MACE-MPA-0 (machine-learned potential) gives substitutional iridium on the platinum site in fluorite-type PtSn2 (1 in every 8 substituted) a substitutional energy of 0.38 eV.

SOGGA gives a thin (100)-oriented layer of BaZn2InSn (film thickness ~9 Å, plane indexed on the ordered lattice, Tl replacing the outermost In atoms) a work function Φ of 3.53 eV.

SOGGA11-X gives substitutional bismuth on the zinc site (site 2 of 3) in Zn3Mo2O9 (space group P2_1/m, #11) (1 in every 6 substituted) (remark: doubtful: differences from other cells or methods may come from unequal k-meshes, smearings or other settings) a maximum spin magnetic moment on a single atom of 0.442 Bohr magnetons.

HISS predicts that TaV4Ga3 (space group Immm) has a calculated VBM–CBM gap of 0.00 eV.

As measured, AgCl (Fm-3m) has a volume of 21.33 Å³/atom (diffraction). PET-OMat-S (machine-learned potential) predicts that AgCl (space group P42/mnm) has an average volume per atom of 29.0 Å3/atom.

DFT (PBEsol) predicts that Y3Ge2Si2 (space group C2/m, #12) has a Debye temperature ΘD from the average sound velocity of 385.8 K.

DFT (PBEsol) gives a thin (010)-oriented layer of Ba4Ag2N (film thickness ~12 Å, plane indexed on the ordered lattice, Sr replacing the outermost Ba atoms) a work function Φ of 2.40 eV.

HSE06 hybrid DFT gives Ni3Au2In2 (space group R-3m, #166) a formation energy of -0.07 eV per atom.

BEEF-vdW gives Ti4SnC2P (space group P-6m2, #187) (remark: doubtful: it includes the strain energy of another functional's geometry) a formation energy of -0.88 eV per atom.

r2SCAN meta-GGA gives a neutral hafnium vacancy (site 3 of 3) in Hf5Co4Pd (space group P4/mmm, #123) (supercell of 40 atoms) a N(E) within ~0.4 eV of EF of 0.553 states/eV per atom, a spin polarization near the Fermi level of 38.56 %, a M_tot per cell of 16.77 Bohr magnetons and a maximum spin magnetic moment on a single atom of 1.545 Bohr magnetons.

r²SCAN+SOC gives a neutral indium vacancy in MgCuIn4 (space group I4/mcm, #140) (supercell of 24 atoms) a N(E) within ~0.4 eV of EF of 0.350 states/eV per atom.

WC gives a neutral scandium vacancy (site 1 of 3) in Sc5Te8 (space group C2/m, #12) (26-atom supercell, Sc-rich conditions) (remark: doubtful: it includes the strain energy of another functional's geometry) an E_form of 4.76 eV.

r2SCAN meta-GGA gives substitutional cobalt on the iron site in FeZnSn2O6 (space group R3, #146) (1 in every 4 substituted) (remark: doubtful: the cells may differ in a second way, such as a distortion that only some of them made, so their differences needn't come from the stated change) a N(E) within ~0.4 eV of EF of 0.121 states/eV per atom, a spin polarization near the Fermi level of -90.55 %, a M_tot per cell of 15.22 Bohr magnetons and a maximum spin magnetic moment on a single atom of 3.561 Bohr magnetons.

r2SCAN meta-GGA gives substitutional copper on the iron site in Zr4FeNi (space group I422, #97) (1 in every 4 substituted) a N(E) within ~0.4 eV of EF of 1.113 states/eV per atom.

DFT (PBEsol) gives a neutral aluminum vacancy (7-fold site) in SrCu2Al3 (space group Cmcm, #63) (24-atom supercell, referenced to the pure elements) an E_form of 1.83 eV.

r2SCAN meta-GGA predicts that La12Ag2AuZn6Al3 (space group C2/m) has a mean nearest-neighbour (NN) distance of silver for a coordination number of 8 of 3.289 Å and a mean nearest-neighbour (NN) distance of gold for a coordination number of 8 of 3.237 Å.